DFT results

compound & symmetry & case & method & result & experimental value \\
\hline
SiBr$_{4}$ (tetrabromosilane) & I-42m & - & PBEsol+D3 & volume per atom 30.1 Å3/atom & SiBr4 (P21/c): volume = 33.91 Å³/atom (147 K, diffraction) \\
RuAl & P213 & - & HSE & volume per atom 13.7 Å3/atom & RuAl (Pm-3m): volume = 13.39 Å³/atom (diffraction) \\
Ba$_{2}$Sr$_{2}$Li$_{3}$AgAs$_{4}$ & Imm2 & - & LDA & calculated VBM–CBM gap 0.64 eV & - \\
ZnGa$_{3}$Si$_{4}$ (zinc gallium silicide) & Imm2 & - & HSE & density of states N(E) averaged over approximately E$_{F}$ ± 0.2 eV 0.290 states/eV per atom & - \\
Na2CaGeCl6 & R3 & -2.25% biaxial strain in the (0001) plane & r²SCAN & length of lattice vector a 6.771 Å; cell length c 19.03 Å; mass per unit volume 2.449 g/cm3; average nearest-neighbor distance ⟨d$_{NN}$⟩ 2.684 Å; minimum distance from Cl to its nearest neighbors 2.650 Å; longest Cl–X distance (X = first-shell neighbor) 2.838 Å & - \\
CuGaSe$_{2}$ (copper gallium selenide) & P4$_{2}$/m & - & LDA & formation enthalpy -0.25 eV per atom & CuGaSe2 (I-42d): formation enthalpy = -316.6 kJ/mol \\
AlBN$_{2}$ & R3m & biaxially strained by +3% in the (0001) plane & GGA-PBEsol & min. optical phonon freq. at Γ (imag. as negative) 298.2 cm^-1 & - \\
P2Te5 & Fdd2 & - & GGA-PBEsol & mass per unit volume 4.605 g/cm3; average nearest-neighbor distance ⟨d$_{NN}$⟩ 2.531 Å; length of lattice vector a 11.72 Å; unit-cell parameter b 24.95 Å; cell length c 6.903 Å; average distance from the P site to its 3 nearest neighbors 2.534 Å & - \\